DFT results

Within DFT-HSE06, a sheet of InSe is found to have a theoretical max. energy gap near EF of 2.209 eV and a theoretical E_gap (HOMO-LUMO) of 2.209 eV.
Within DFT-PBEsol, the point defect Ge_i× in ordered Si0.125Ge0.875 (space group Cm) (32-atom cell, Si-rich) (remark: doubtful: it includes the strain energy of another functional's geometry) is found to have a ΔEf of 2.20 eV.
Within DFT-PBEsol, ordered ZnSe0.25S0.75 (space group P-43m) is found to have a highest phonon frequency at q = 0 for the cell used in the calculation of 310.1 cm⁻¹ and a ZnS–ZnSe mixing energy (F-43m endmembers as reference) of 7.680 meV per atom.
Within DFT-PBEsol, the (11-20) facet of Pb5S3SeTe (space group R3m) (8.6 Å film) is found to have a conduction band minimum below the vacuum level of 3.55 eV.
The (100) facet of LaNi2P2 (space group I4/mmm) (4.0 Å film) was studied in DFT (LDA), where its γ_surf equals 1.61 J/m^2.
Within vdW-DF-C09, a sheet of 1T-PtSSe (1 layer) (remark: doubtful) is found to have a conduction band minimum below the vacuum level of 4.16 eV.
The (11-20) facet of La2ScAlO6 (space group R-3) (8.4 Å film) was studied in SevenNet-l3i5 (machine-learned potential), where its γ_surf equals 0.99 J/m^2.
Within DFT-PBE, Cu3VSeS3 (space group R3m) is found to have a harmonic mean of the directional hole effective masses of 0.702 m_0, a shear modulus (VRH average) of 24.12 GPa, a Hill Young's modulus EH of 60.35 GPa, a highest phonon frequency at q = 0 for the cell used in the calculation of 430.6 cm⁻¹, a Cu3VS4–Cu3VSe4 mixing energy (P-43m endmembers as reference) of -1.643 meV per atom and a Poisson's ratio (Voigt–Reuss–Hill average) of 0.251.
Within DFT-r2SCAN, SnCSi6 (space group Pm) is found to have a mean atomic volume of 18.9 Å³ per atom.
The (001) facet of high-temperature clinoenstatite (MgSiO3) (space group C2/c) (4.9 Å film) was studied in MACE-MPA-0 (machine-learned potential), where its γ_surf equals 1.05 J/m^2.
The (10-10) facet of AlN (13.5 Å film) was studied in HSE06@PBE, where its conduction band minimum below the vacuum level equals 2.52 eV. In experiments on AlN (P63mc), the electron affinity is 1.9 eV.
Within DFT-PBEsol, the (11-20) facet of MgZr (space group R-3m) (10.6 Å film) is found to have a WF of 3.48 eV.
Within DFT-r2SCAN, WMoO6 (space group P4cc) is found to have a mean atomic volume of 13.6 Å³ per atom.
Within DFT-PBEsol, MnFe3 (space group R-3m) is found to have a density of states within about 0.4 eV of the Fermi energy of 1.206 states/eV per atom, a spin polarization near the Fermi level of 43.02 % and a largest single-site spin moment (m_max) of 1.991 Bohr magnetons.
Within DFT-PBEsol, the point defect Li_i× in wadsleyite (Mg2SiO4) (28-atom cell, from the pure elements) is found to have a ΔEf of 2.57 eV.
Within DFT-PBE, the point defect V_Ca× in HgBa2Ca2Cu3O8 (space group P4/mmm) (32-atom cell, from the pure elements) (remark: doubtful) is found to have a ΔEf of 7.30 eV.
Within r2SCAN+rVV10, TiMoS2Se2 (space group P3m1) is found to have a density of states within about 0.4 eV of the Fermi energy of 0.204 states/eV per atom.
The (11-20) facet of ordered InP0.4As0.6 (space group R3m) (8.5 Å film) was studied in DFT-PBEsol, where its theoretical Eg^dir equals 0.989 eV. In the lab, InP0.4As0.6 (alloy, F-43m) shows a band gap of 0.79 eV (film, 77 K, photoluminescence).
A sheet of MoSTe (space group Cm) (1 layer) was studied in PBE+D2, where its conduction band minimum below the vacuum level equals 3.86 eV.
Within DFT-PBEsol, the (100) surface of YNiSi3 (space group Cmmm) (5.8 Å film) is found to have a WF of 4.37 eV.
Within HSEsol, the (010) facet of ordered Sc0.5In0.5N (space group C2/m) (8.0 Å film) is found to have a conduction band minimum below the vacuum level of 4.11 eV.
Within DFT-PBEsol, the point defect V_S× (site 2 of 2) in LiHS (space group Pmc21) (24-atom cell) is found to have a mean outward relaxation of the nearest neighbours around the defect of -1.580 angstrom and a displacement d_max of the most displaced host atom of 1.580 angstrom.
The point defect Ge_Al (site 2 of 3) in Ni2Al5 (space group R-3m) (1 in 20) was studied in TPSS, where its density of states within about 0.4 eV of the Fermi energy equals 0.394 states/eV per atom.
The (110) surface of rock-salt BaTe (space group Fm-3m) (12.5 Å film) was studied in DFT-PBE, where its mean NN distance equals 3.458 angstrom, its slab thickness d between the centres of the outermost atoms equals 9.999 angstrom and its minimum interatomic distance equals 3.401 angstrom.